First-principles data

Mg5Ta3N8 (R-3m) / derived from a Pourbaix diagram (r2SCAN, with tabulated energies of ions and oxides) / maximum Pourbaix decomposition energy per N atom at pH 1 from −0.5 to 0 V 3.394 eV